Simulation summary

MoW3O12 in P4, No. 75, -1.5% (001) biaxial strain by DFT (r2SCAN) → calculated smallest direct gap 1.184 eV
AgK2I3 in P-3m1, No. 164 by HSE06@PBE → calculated smallest direct gap 3.613 eV
ZnBa2S3 in Pnma, No. 62 by HSE06@PBE → calculated smallest direct gap 2.990 eV [experiment: band gap = 3.18 eV (powder, optical absorption spectrum)]
MgTe in P6_3mc, No. 186 by HSE06@PBE → calculated smallest direct gap 3.255 eV [experiment: MgTe (F-43m): band gap = 3.6 eV]
SnCdBr6, ultrathin sheet, cell parameters taken from ZnSnBr6 by DFT (r2SCAN) → calculated smallest direct gap 2.373 eV
ZnNaP in P4/nmm, No. 129, under uniaxial strain of -3% in the [001] direction by HSE06@PBE → calculated smallest direct gap 1.555 eV
GaScYN3 in P3m1, No. 156, under uniaxial strain of -1% in the [11-20] direction by revPBE → calculated smallest direct gap 1.763 eV
1T-HfS2, -1% (0001) biaxial strain by GW (G0W0 from PBE) → calculated smallest direct gap 2.735 eV
Zn5MgO6 in P3m1, No. 156, +2% (0001) biaxial strain by HSE06@PBE → calculated smallest direct gap 2.666 eV
TiSiO4 in P-6m2, No. 187 by B3LYP → calculated smallest direct gap 5.729 eV
SnSSe in P2/m, No. 10 by HSE06@PBE → calculated smallest direct gap 1.606 eV
WMoO6 in P4cc, -2.4% biaxial strain in the (001) plane by DFT (PBE) → calculated smallest direct gap 1.006 eV